DFT results

Calculations on Mn6CoPtNi4 (space group Amm2, no. 38) with r2SCAN meta-GGA yield a magnetization M of 2.39 Bohr magnetons per atom.
Calculations on CoAu2AgIn2 (space group R3m, no. 160) with r2SCAN meta-GGA yield a magnetization M of 0.36 Bohr magnetons per atom.
With r2SCAN+SOC, we obtain for Ta2MoO6 (space group P-31m, no. 162) a magnetization M of 0.38 Bohr magnetons per atom.
With HSE06 hybrid DFT, we obtain for AgFeI4 (space group C2, no. 5) a magnetization M of 0.00 Bohr magnetons per atom.
Calculations on TiIrO3 (space group R3c) with HSE06 hybrid DFT yield a magnetization M of 0.20 Bohr magnetons per atom.
Calculations on EuZnIn (space group Imm2, no. 44) ((001) in-plane biaxial strain of +0.8%) with r2SCAN meta-GGA yield a magnetization M of 2.39 Bohr magnetons per atom. In the lab, unstrained EuZnIn (alloy, Imma) shows a saturation moment per atom of 2.333 μB (in a saturating field, 5 K, magnetisation).
With r2SCAN meta-GGA, we obtain for Cr3Co (space group Pm-3n, no. 223) (under uniaxial strain of +1.6% in the [001] direction) a magnetization M of 0.69 Bohr magnetons per atom.
Calculations on Ni7Cu2 (space group P-62m, no. 189) with BLYP yield a magnetization M of 0.40 Bohr magnetons per atom.
With DFT-LDA, we obtain for TiCoCuZn (space group F-43m) a magnetization M of 0.00 Bohr magnetons per atom.
Calculations on Fe7Pt3PdNi3 (space group P4mm, no. 99) with rev-vdW-DF2 yield a magnetization M of 1.58 Bohr magnetons per atom.
Calculations on D019 WCo3 ((10-10) in-plane biaxial strain of +1.6%) with GGA-PBEsol yield a magnetization M of 0.21 Bohr magnetons per atom.
With rev-vdW-DF2, we obtain for MoReS4 (space group P-6m2, no. 187) (at a pressure of 1.5 GPa) a magnetization M of 0.00 Bohr magnetons per atom.
Calculations on RuFe2ZnC (space group P4/mmm, no. 123) (uniaxial ε_[001] = +3.6%, ε⊥ = 0) with mBEEF yield a magnetization M of 0.84 Bohr magnetons per atom.
With optB88-vdW, we obtain for Ta3Co2Mo4 (space group P-3m1, no. 164) a magnetization M of 0.36 Bohr magnetons per atom.
Calculations on Co2Pd5Cu (space group I4/mmm, no. 139) with r2SCAN meta-GGA yield a magnetization M of 0.69 Bohr magnetons per atom.
Calculations on FeRhPtAu5 (space group Pmm2) with r2SCAN+rVV10 yield a magnetization M of 0.56 Bohr magnetons per atom.
With BLYP, we obtain for CoPd5 (space group Cmmm, no. 65) (at a pressure of 7.5 GPa) a magnetization M of 0.59 Bohr magnetons per atom.
Calculations on Ta2Mn3Al (space group Cmmm, no. 65) with MS-B86bl yield a magnetization M of 0.32 Bohr magnetons per atom.
Calculations on MnNi2Al4 (space group R-3m, no. 166) with GGA-PBEsol yield a magnetization M of 0.26 Bohr magnetons per atom.
With r2SCAN+D3(BJ), we obtain for europium oxybromide (space group P4/nmm, no. 129) (uniaxial ε_[001] = +2.4%, ε⊥ = 0) a magnetization M of 2.00 Bohr magnetons per atom.
With HSE06 hybrid DFT, we obtain for MnPtPd2 (space group P4/mmm, no. 123) a magnetization M of 1.29 Bohr magnetons per atom.
Calculations on Ag2MnSeO6 (space group R3, no. 146) (parallel spin configuration) with PBEsol+U yield a magnetization M of 0.30 Bohr magnetons per atom.
Calculations on FePd6Mn (space group P4/mmm, no. 123) with GGA-PBEsol yield a magnetization M of 1.09 Bohr magnetons per atom.
With GGA-PBEsol, we obtain for CaMnO2 (space group P4/mmm, no. 123) (collinear uudd ordering) a magnetization M of 0.00 Bohr magnetons per atom.